Compound	Symmetry	Case	Functional	Remark	Real part of the refractive index	Birefringence Δn	lab value
antifluorite Mg<sub>2</sub>Sn	-	at the r²SCAN equilibrium geometry	r2SCAN with independent particles and G0W0's gap, at long wavelengths	-	3.88	0.000	refractive index 4.2 (at 550 nm, approximate value)
α-TeO2	P41212	-	r2SCANh	of the electrons alone, at long wavelengths	2.17	0.130	refractive index 2.41 (paratellurite, single crystal), size of the birefringence 0.16 (paratellurite, single crystal, at 589 nm)
Na<sub>2</sub>MoO<sub>4</sub> (sodium molybdenum oxide)	Fd-3m	-	PBE0	of the electrons alone, at long wavelengths	1.64	0.000	refractive index 1.714
SmScO<sub>3</sub> (samarium scandium oxide)	Pnma	-	HSEsol	of the electrons alone, at long wavelengths	2.06	0.0512	SmScO3 (Pnma): refractive index 2.07 (film, ellipsometry at 400 nm)
BaO<sub>9</sub>Te<sub>4</sub>	C2/c	-	HSE06	of the electrons alone, at long wavelengths	1.94	0.181	-
alpha-Bi<sub>2</sub>Te<sub>3</sub>	-	-	HSEsol	of the electrons alone, at long wavelengths	5.02	0.937	refractive index 9.2
rock salt HLi	-	-	LDA	of the electrons alone, at long wavelengths	2.23	0.000	refractive index 1.9 (prism indices at 436-589 nm extrapolated to infinite wavelength)
cristobalite-type BPO4	I-4	-	B3LYP	of the electrons alone, at long wavelengths	1.56	0.00334	refractive index 1.597 (high-cristobalite type, at 589 nm, mean index), size of the birefringence 0.0056 (at 589 nm)
chalcopyrite AgGaTe<sub>2</sub>	-	r2SCAN+rVV10 optimized structure	r2SCAN+rVV10 with independent particles and G0W0's gap	at long wavelengths	2.98	0.00544	refractive index 3 (infrared refractive index), size of the birefringence 0.017 (at 15000 nm)
cubic CdF<sub>2</sub>	-	-	B3LYP	of the electrons alone, at long wavelengths	1.59	0.000	refractive index 1.56 (at 589 nm, 298 K)
bromargyrite (AgBr)	-	at the r²SCAN equilibrium geometry	PBEsol	on the structure from r²SCAN, of the electrons alone, at long wavelengths	2.51	0.000	refractive index 2.252 (bromargyrite, at 589 nm)
zircon-type O<sub>4</sub>PTb	-	-	revPBE	of the electrons alone, at long wavelengths	1.81	0.125	refractive index 1.866 (at 589 nm, along c)
AlGdO<sub>3</sub> perovskite	Pnma	-	revPBE	of the electrons alone, at long wavelengths	2.12	0.0322	-
gamma-CuI	F-43m	-	HSEsol	of the electrons alone, at long wavelengths	2.28	0.000	refractive index 2.346 (at 589 nm, 298 K)
BiMg<sub>2</sub>VO<sub>6</sub> (bismuth magnesium vanadium oxide)	Pnma	-	B3LYP	of the electrons alone, at long wavelengths	1.88	0.153	-
rock-salt CaS	Fm-3m	on the r2SCAN structure	r2SCAN with independent particles and HSE06's gap, at 589 nm	-	2.20	0.000	-
rock salt EuSe	Fm-3m	-	HSE06+D3	of the electrons alone, at long wavelengths	2.60	0.000	refractive index 2.43 (at the 4f-5d absorption edge)
rutile F<sub>2</sub>Mn	-	-	revPBE+D3	D3 may have made this false; of the electrons alone, at long wavelengths	1.67	0.000204	refractive index 1.476 (rutile, single crystal), size of the birefringence 0.029 (at 632 nm)
Ba9SrTi10O30	P4	-	HSE06	of the electrons alone, at long wavelengths	2.22	0.111	-
alpha-Cr<sub>2</sub>O<sub>3</sub>	-	-	B3LYP	of the electrons alone, at long wavelengths	2.34	0.0414	refractive index 2.55 (hexagonal)
rock-salt KBr	Fm-3m	on the r2SCAN+rVV10 structure	r2SCAN	of the electrons alone, at long wavelengths	1.57	0.000	refractive index 1.539 (at 1701.2 nm, 295.15 K)
Sr3Cr2O8	R-3m	on the r2SCAN+U structure	r2SCAN+U with independent particles and HSE06's gap, at 589 nm	-	2.23	0.136	-
BaN<sub>6</sub>	P2<sub>1</sub>/m	-	PBE	of the electrons alone, at long wavelengths	1.73	0.326	-
zinc-blende ZnSe	F-43m	on the r2SCAN structure	PBEsol	on the structure from r²SCAN, of the electrons alone, at long wavelengths	2.74	0.000	refractive index 2.4 (at 2500 nm)
cubic double perovskite Ba<sub>2</sub>O<sub>6</sub>WZn	-	-	PBEsol	of the electrons alone, at long wavelengths	2.24	0.000	-
trigonal Se	P3<sub>2</sub>21	-	HSE06	of the electrons alone, at long wavelengths	2.31	0.756	refractive index 3 (at 589 nm, in the basal plane, 298 K), size of the birefringence 1.04 (trigonal)
Al<sub>2</sub>Mo<sub>3</sub>O<sub>12</sub> (aluminum molybdenum oxide)	P2<sub>1</sub>/c	-	r2SCAN	of the electrons alone, at long wavelengths	1.75	0.0213	-
Ag6Mo10O33	P-1	-	r2SCAN+D3	of the electrons alone, at long wavelengths	2.26	0.174	-
cubic BN	-	-	r2SCAN	of the electrons alone, at long wavelengths	2.11	0.000	refractive index 2.1 (300 K, infrared); BN (hexagonal layered (hBN), P63/mmc): size of the birefringence 0.9 (single crystal, at 250 nm, optically negative, imaging spectroscopic ellipsometry)
alpha-KNO3	Pnma	on the r2SCAN+rVV10 structure	r2SCAN	of the electrons alone, at long wavelengths	1.46	0.167	refractive index 1.335 (at 589 nm, lower of two listed indices), size of the birefringence 0.172 (niter, single crystal, at 589 nm)
spinel Na<sub>2</sub>O<sub>4</sub>W	-	-	HSEsol	of the electrons alone, at long wavelengths	1.64	0.000	refractive index 1.679 (powder, at 589 nm, grain immersion)
monoclinic NiO<sub>4</sub>W	-	at the r2SCAN-D3 optimized geometry	HSE06	on the structure from r²SCAN+D3, of the electrons alone, at long wavelengths	2.24	0.125	-